Relaxed structures from a DFT study of interstitial Ag in GeAsSe (Pnna)

They can include metastable forms and reference structures, such as a clean host or a free molecule. Learned potentials proposed many of the starting structures, and made any amorphous part.

A periodic cell (AgAs16Ge16Se16, charge -3), relaxed in DD-RSH-CAM with forces of up to 0.12 eV/Å left:
49
Lattice="10.1717 0 0 0 10.1885 0 0 0 11.9088" pbc="T T T"
As 4.554 4.408 1.116
As 9.593 4.395 1.206
As 2.903 6.21 1.228
As 7.937 6.183 1.29
Se 7.018 1.516 1.446
Se 5.383 8.742 1.39
Se 0.206 8.777 1.367
Se 2.431 1.188 1.496
Ge 6.255 5.151 2.741
Ge 1.254 5.261 2.767
Ge 4.037 2.532 2.944
Ge 8.616 2.529 2.912
Ge 3.951 7.653 2.896
Ge 8.98 7.669 2.896
Ag 0.945 2.539 3.135
Ge 1.209 10.019 3.121
Ge 6.201 10.185 3.089
Se 7.116 3.676 4.383
Se 2.55 4.037 4.43
Se 0.271 6.624 4.426
Se 5.387 6.571 4.418
As 7.875 9.083 4.519
As 2.89 9.028 4.599
As 9.553 0.648 4.812
As 4.493 0.676 4.796
As 5.592 9.332 7.3
As 0.485 9.355 7.268
As 2.195 0.933 7.446
As 7.27 0.95 7.444
Se 4.761 3.634 7.402
Se 9.863 3.612 7.38
Se 2.936 6.657 7.433
Se 8.082 6.652 7.405
Ge 8.972 10.131 8.937
Ge 1.095 2.529 8.953
Ge 6.169 2.54 8.961
Ge 3.835 5.136 8.986
Ge 8.94 5.111 8.969
Ge 1.4 7.684 9.045
Ge 6.535 7.664 8.995
Ge 3.885 10.111 8.951
Se 4.755 1.48 10.523
Se 9.834 1.491 10.514
As 2.163 4.122 10.484
As 7.247 4.141 10.475
Se 8.176 8.588 10.539
As 0.452 5.867 10.617
As 5.556 5.918 10.598
Se 3.114 8.566 10.557

A periodic cell (AgAs16Ge16Se16, charge -3), relaxed in DD-RSH-CAM:
49
Lattice="10.1717 0 0 0 10.1885 0 0 0 11.9088" pbc="T T T"
Ag 3.313 10.03 0.495
As 9.711 4.346 1.305
As 4.617 4.374 1.291
Se 6.989 1.655 1.396
As 2.934 6.143 1.449
As 8.027 6.108 1.405
Se 1.915 1.703 1.546
Se 5.449 8.728 1.526
Se 0.318 8.828 1.458
Ge 8.813 2.476 2.851
Ge 1.247 5.124 2.929
Ge 6.358 5.084 2.909
Ge 3.78 2.572 2.969
Ge 9.073 7.69 2.965
Ge 6.289 0.156 3.087
Ge 4.002 7.636 3.073
Ge 1.17 0.084 3.153
Se 7.316 3.582 4.448
Se 2.197 3.65 4.499
Se 0.318 6.617 4.52
As 7.97 9.241 4.514
Se 5.462 6.543 4.561
As 2.916 9.238 4.572
As 4.605 0.81 4.808
As 9.647 0.823 4.817
As 5.704 9.42 7.121
As 0.484 9.435 7.164
As 2.2 0.988 7.382
As 7.366 1.021 7.406
Se 9.883 3.621 7.436
Se 4.8 3.681 7.367
Se 2.838 6.597 7.44
Se 8.091 6.633 7.471
Ge 3.968 10.127 8.747
Ge 6.234 2.595 8.896
Ge 9.008 10.143 8.914
Ge 1.144 2.535 8.971
Ge 3.865 5.143 8.987
Ge 8.981 5.123 9.037
Ge 1.329 7.718 9.018
Ge 6.517 7.715 9.012
Se 3.332 8.449 10.329
Se 4.767 1.473 10.382
Se 9.915 1.447 10.523
As 2.211 4.124 10.507
As 7.266 4.13 10.504
Se 8.224 8.611 10.533
As 5.585 5.908 10.609
As 0.519 5.89 10.654
